Calculated properties

- Mg₂ZnCd₃O₆ (space group P1, no. 1): PBEsol (remark: doubtful) static dielectric constant κ 9.7
- ordered K₀.₅Na₀.₅InIBr (space group P2/m, no. 10): LDA volume 34.1 Å3/atom
- SrZnGa4 (space group P6/mmm): r²SCAN+SOC near-Fermi-level density of states (DOS, window half-width ≈ 0.2 eV) 0.401 states/eV per atom
- BaFe₂SbAs (space group I4mm, no. 107), at the lattice parameters of BaMn₂SbAs: PBEsol average nearest-neighbor distance ⟨dNN⟩ 2.551 Å, ⟨d⟩ from the Fe site to its 8 NNs 2.582 Å
- Ga₅AlAs₂Sb₄ (space group P3m1, no. 156): PBEsol minimum optical phonon frequency ω_min at the Γ point (imaginary modes negative) 30.30 1/cm
- Mg₃Sc₂Os (space group P4/mmm, no. 123): r²SCAN minimum optical phonon frequency ω_min at the Γ point (imaginary modes negative) 93.12 1/cm
- CuInSiS₄ (space group I4̄, no. 82), -0.5% isotropic strain within the (001) plane: PBEsol calculated band-gap energy 1.54 eV
- Mg₃RhCu₂ (space group P4/mmm, no. 123): PBEsol near-Fermi-level density of states (DOS, window half-width ≈ 0.2 eV) 0.332 states/eV per atom, Hill-averaged shear modulus GH 46.37 GPa, polycrystalline Young's modulus (Hill) 118.4 GPa, second-order elastic constant C11 133.5 GPa, second-order elastic constant C12 65.68 GPa, second-order elastic constant C13 73.63 GPa
- Pt₂In₂B (space group Immm, no. 71): r²SCAN near-Fermi-level density of states (DOS, window half-width ≈ 0.2 eV) 0.292 states/eV per atom
- ScCu₂Zn (space group Fm3̄m, no. 225), at the lattice parameters of ScAu₂Zn: r²SCAN+D3(BJ)-ATM+SOC near-Fermi-level density of states (DOS, window half-width ≈ 0.2 eV) 0.640 states/eV per atom, average vF 5.107 10⁵ m/s
- TaNbAu8 (space group Cmmm): HISS calculated band-gap energy 0.00 eV
- LuTaO₄ (space group P2/c, no. 13), +2.4% strain applied along the [010] axis: TASK calculated minimum direct energy gap 5.642 eV
- BiSb3Te4Br4 (space group Cm): r²SCAN+D3(BJ) hole conductivity effective mass (directional harmonic mean) 0.811 m₀, frequency of the highest optical mode at Γ in the computed cell 181.7 1/cm, enthalpy of mixing ΔH_mix from the P21/m end members SbTeBr and BiTeBr -0.885 meV/atom
- SrNi₂P₂ (space group I4/mmm, no. 139): LDA (remark: doubtful: it relaxed to a cell whose proportions differ from the given one's by over 8%) volume 15.4 Å3/atom
- PdO₂ (space group P6₃mc, no. 186), +1.5% isotropic strain within the (0001) plane: r²SCAN+D3(BJ) (remark: without LO-TO splitting) highest phonon wavenumber at q = 0 (without LO–TO splitting) 594 1/cm
- In₄NSb₃ (space group P3m1, no. 156): r²SCAN calculated band-gap energy 0.00 eV
- YLuPBiO₈ (space group I4̄m2, no. 119): SevenNet-0+D3(BJ) (machine-learned potential) E_form -2.51 eV per atom
- NaSnGaF₆ (space group P3, no. 143), at the lattice parameters of InSnGaF₆: TASK calculated minimum direct energy gap 6.367 eV
- Mg4ZnCdSe6 (space group C2/m): r²SCAN hole conductivity effective mass (directional harmonic mean) 0.856 m₀, Hill-averaged shear modulus GH 38.31 GPa, polycrystalline Young's modulus (Hill) 96.89 GPa, Poisson's ratio νH in the Hill approximation 0.265, longitudinal sound speed in the polycrystalline material 4.886 km s⁻¹
- YInS₃ (space group Cmc2₁, no. 36): rVV10 minimum optical phonon frequency ω_min at the Γ point (imaginary modes negative) 38.88 1/cm
- Ti₆O (space group P3̄1m, no. 162), +1% strain applied along the [112̄0] axis: r²SCAN volume 15.3 Å3/atom [lab value: unstrained Ti6O (P-31m): volume = 15.43 Å³/atom (diffraction)]
- KICl2 (space group P63/mmc): DD-RSH-CAM calculated band-gap energy 5.41 eV
- anatase TiO₂ (space group I4₁/amd, no. 141), +2% (100) biaxial strain, out-of-plane dimension fixed: PBEsol total energy per atom referenced to zero strain 10.60 meV/atom, half-trace of the in-plane stress tensor (compression negative) 7.564 GPa
- BiSeBr (space group P21/m): r²SCAN+D3(BJ) minimum optical phonon frequency ω_min at the Γ point (imaginary modes negative) 29.41 1/cm
- ZrZnIn (space group P6₃/mmc, no. 194): PBEsol (remark: doubtful: the cell is unstable against strain in DFT) second-order elastic constant C11 53.32 GPa, second-order elastic constant C12 198.2 GPa, second-order elastic constant C13 52.20 GPa, second-order elastic constant C33 190.2 GPa, second-order elastic constant C44 24.20 GPa
- Mo2WRu3Ni6 (space group C2/m), -3.6% biaxial strain in the (001) plane, other dimensions held: vdW-DF2 near-Fermi-level density of states (DOS, window half-width ≈ 0.4 eV) 0.927 states/eV per atom, total energy per atom referenced to zero strain 63.35 meV/atom, half-trace of the in-plane stress tensor (compression negative) -22.30 GPa
- SrZn₅ (space group P6/mmm, no. 191): HSE06 (remark: without LO-TO splitting) highest phonon wavenumber at q = 0 (without LO–TO splitting) 188 1/cm
- KNa₂Cu₃P₂ (space group R3̄m, no. 166): PBEsol calculated band-gap energy 0.51 eV
- Ti3AgN2 (space group P63/mmc): PBEsol (remark: doubtful: the average over energy may be far from the value at the Fermi level itself, and can even change the other way) near-Fermi-level density of states (DOS, window half-width ≈ 0.4 eV) 0.609 states/eV per atom
- B1 ScS, +2.4% strain applied along the [110] axis: PBEsol (remark: without LO-TO splitting) highest phonon wavenumber at q = 0 (without LO–TO splitting) 328 1/cm
- MgPb₃SnSe₅ (space group R3m, no. 160), at the lattice parameters of MgPb₃SnS₅: LDA near-Fermi-level density of states (DOS, window half-width ≈ 0.2 eV) 0.030 states/eV per atom
- NaCa2InCl6 (space group R3): HLE17 (remark: doubtful) hole conductivity effective mass (directional harmonic mean) 4.584 m₀